YInSi2O7 (C2) | DFT (PBEsol) | volume 12.4 Å³/atom
Co2PtPdSi2 (P4mm), under uniaxial strain of +1.5% in the [110] direction | HSE06 hybrid DFT | volume 12.5 Å³/atom
Hf2Si (I4/mcm), under uniaxial strain of -1% in the [110] direction | r2SCAN meta-GGA | volume 18.4 Å³/atom
Hg3CdSe2Te2 (R3m) | r2SCAN+D4 | volume 31.9 Å³/atom
NiRhF6 (R-3) | r2SCAN meta-GGA | volume 11.7 Å³/atom
BeZn2SeTe2 (P3m1) | PET-OMat-S (machine-learned potential) | volume 25.3 Å³/atom
MgZnHg2SeTe3 (Pmm2) | rev-vdW-DF2 | volume 31.9 Å³/atom
LaCuSi (P63/mmc), under uniaxial strain of -1.5% in the [11-20] direction | PET-OMat-S (machine-learned potential) | volume 21.3 Å³/atom; vs measured: unstrained LaCuSi (P63/mmc): volume 21.41 Å³/atom (diffraction)
Ga2BiSbSe4Te2 (Cm) | HSE06+D3(BJ) | volume 25.4 Å³/atom
La2AuZn (Pm) | MACE-MPA-0 (machine-learned potential) (remark: doubtful) | volume 27.7 Å³/atom
Zr3Ag2AuAl3 (P-62m) | rMS-RPBEl | volume 18.7 Å³/atom
Ba2Sb (I4/mmm) | r2SCAN meta-GGA | volume 43.6 Å³/atom
Pb2SSe (I41/amd) | DFT (PBEsol) | volume 27.1 Å³/atom
HfTiNbGa (Cmm2) | HSE06 hybrid DFT | volume 18.0 Å³/atom
Cs2SeF2Cl4 (I4/mmm), under uniaxial strain of +0.75% in the [110] direction | r2SCAN meta-GGA | volume 29.2 Å³/atom
Ta4Nb2Mo3W3 (I4/mmm) | HSEsol | volume 16.3 Å³/atom
K2AgNbO4 (I-4) | DFT (PBEsol) | volume 18.9 Å³/atom
RbMgCl3 (Pm-3m), +0.5% biaxial strain in the (110) plane | HSE06 hybrid DFT | volume 25.6 Å³/atom; vs measured: unstrained RbMgCl3 (P63/mmc): volume 25.54 Å³/atom (diffraction)
Sr3Zn2P4 (C2/m) | MACE-MPA-0 (machine-learned potential) | volume 23.2 Å³/atom
BaSnTeO6 (P-6c2) | SevenNet-l3i5 (machine-learned potential) | volume 16.6 Å³/atom
Zn2PCl2 (C2/m) | MS0 (remark: doubtful: the cell isn't fully relaxed) | volume 21.0 Å³/atom
RbLaPbF6 (P3) | SevenNet-0 (machine-learned potential) | volume 16.8 Å³/atom
Ag6Si (C2/m) | MACE-MPA-0 (machine-learned potential) | volume 17.4 Å³/atom
Y2SiS (P4/mmm) | r2SCAN+SOC | volume 23.2 Å³/atom
BaTlO6I (P312) | DFT (PBEsol) | volume 16.6 Å³/atom
BaAu2GaGe (I-4m2), -0.75% isotropic strain within the (110) plane | rev-vdW-DF2 | volume 23.5 Å³/atom
Ti4Pd3PtGe4 (P-43m) | BEEF-vdW | volume 17.9 Å³/atom
Cu2CrS4 (I-42m), at 2 GPa | DFT-LDA | volume 16.9 Å³/atom
Zn2TaN3 (Cmc21) | HSE06 hybrid DFT | volume 12.7 Å³/atom
cubic perovskite BaMoO3 (Pm-3m), -1% uniaxial strain along [111] | SG4 | volume 12.8 Å³/atom
Y2Ti3MnAl4C2 (Fmmm) | MACE-MPA-0 (machine-learned potential) (remark: not the ground state) | volume 16.5 Å³/atom
NiPt2Ag3Bi6 (R-3) | PET-OMat-S (machine-learned potential) | volume 24.7 Å³/atom